At the DFT-HSE06 level, Y4ZrCu (P4/mmm) shows a computed VBM–CBM gap of 0.00 eV. According to DFT-HSE06, Ba4RhAsBrCl (P2/m) (uniaxial strain ∥ [010]: +2%, transverse dimensions constant) has a computed VBM–CBM gap of 1.23 eV. At the GAM level, As2Se3 (P-3m1) (+2.4% biaxial strain in the (0001) plane) shows a computed VBM–CBM gap of 0.40 eV. Measurements on unstrained As2Se3 (P21/c) find a band gap of 1.99 eV (single crystal, 10 K, electroabsorption). At the r2SCAN+D4 level, SrAgO2 (P4/mmm) (-0.8% uniaxial strain parallel to [001]) shows a computed VBM–CBM gap of 0.00 eV. According to DFT-HSE06, MoPtGe (P21/m) has a computed VBM–CBM gap of 0.00 eV. At the DFT (LDA) level, copper tantalum nitride (R-3m) shows a computed VBM–CBM gap of 0.34 eV. Experiment gives it a band gap of 1.5 eV (delafossite, powder, diffuse reflectance). At the rVV10 level, VSnSSe3 (Cm) (using the ZrSnSSe3 cell parameters) shows a computed VBM–CBM gap of 0.00 eV. At the DFT-r2SCAN level, Ag3TiF7 (R3m) (+2% uniaxial strain parallel to [11-20]) shows a computed VBM–CBM gap of 1.94 eV.